| Formula | Symmetry | Functional | Remark | Mean atomic volume [Å³ per atom] | experiment |
|---|---|---|---|---|---|
| ordered BaZr0.5Ti0.5O3 | P4mm | PBEsol | - | 13.8 | - |
| Re1 S1 Te1 | F-43m | SevenNet-l3i5+D3(BJ) (machine-learned potential) | - | 20.8 | volume = 21.19 Å³/atom (diffraction) |
| MoSTe | P63mc | PBE+D3(BJ) | - | 20.3 | - |
| In1 S4 Sb1 Tl2 | I-42m | PBE | - | 30.2 | - |
| Al12P9SbAs2 | Cm | r2SCAN | - | 21.5 | - |
| Cd1 Mo1 O6 Te1 | P-421m | r2SCAN+D3(BJ)-ATM | - | 14.0 | volume = 14.05 Å³/atom (diffraction) |
| Ba1 P1 Pd2 Sb1 | P4mm | PBE | - | 23.8 | - |
| TaNbO5 | Pmc21 | MACE-MPA-0 (machine-learned potential) | doubtful: it relaxed to a cell whose proportions differ from the given one's by over 8% | 17.6 | - |
| ordered MgGe0.5Si0.5N2 | Pc | PBEsol | - | 11.2 | - |
| O4 Sc1 Ta1 | Cmc21 | PBE | - | 13.1 | - |
| Ni1 Pt2 Te3 | C2/m | PBEsol | - | 21.5 | - |
| In3 Ta1 | P4/mmm | PBEsol | - | 21.2 | - |
| Sc3BIn | R-3m | SevenNet-0 (machine-learned potential) | - | 20.8 | Sc3BIn (Pm-3m): volume = 18.96 Å³/atom (diffraction) |
| Br4 Cs1 I2 Na1 Pd1 | I-4m2 | TPSS | - | 35.4 | - |
| tetragonal PbWO4 | - | PET-OMat-S (machine-learned potential) | - | 15.8 | volume = 14.91 Å³/atom (diffraction) |
| O5 Ta2 | Cmmm | SevenNet-0+D3(BJ) (machine-learned potential) | - | 14.0 | O5 Ta2 (Pmmm): volume = 12.73 Å³/atom (diffraction) |
| Mo1 S4 Sn1 | Pmmn | PBE+D3(BJ) | - | 20.0 | - |
| Ge2 Hf1 N8 Si3 | Pm | PBEsol | - | 12.1 | - |
| ordered MgSi0.5Ge0.5O3 | P1 | PBEsol | - | 10.1 | - |
| CsCl-type MnPd | - | PBEsol | not the ground state | 14.5 | volume = 15.63 Å³/atom (diffraction) |
| hexagonal ZnS | - | PBEsol | - | 19.2 | volume = 19.81 Å³/atom (diffraction) |
| alpha-quartz SiO2 | P3221 | non-SCC DFTB (tight binding) | - | 12.3 | volume = 12.57 Å³/atom (diffraction) |
| ordered In0.75Al0.25Te0.25Se0.75 | P3m1 | PBE+D3(BJ) | - | 29.8 | - |
| B2 Fe1 W2 | Immm | MACE-MPA-0 (machine-learned potential) | - | 10.5 | - |
| rock-salt RbBr | Fm-3m | SevenNet-l3i5+D3(BJ) (machine-learned potential) | - | 40.7 | volume = 40.65 Å³/atom (diffraction) |
| Ge1 O6 Si2 | C2 | rigid-ion Morse (force field) | - | 13.7 | - |
| InGaTe2 | P-6m2 | LDA | - | 31.1 | - |
| Br1 Cl1 Cs1 I1 Pb1 | Pmmm | PBEsol | - | 41.4 | - |
| Co3 Ge2 Si1 Ta3 | P-62m | PBEsol | - | 13.5 | - |
| gamma-TiAl | P4/mmm | PBE | - | 16.2 | - |
| elpasolite Rb2KCrF6 | - | MACE-MPA-0 (machine-learned potential) | - | 18.6 | volume = 17.14 Å³/atom (diffraction) |
| As1 B2 Sb1 | R3m | PET-MAD-S 1.6 (machine-learned potential) | - | 15.9 | - |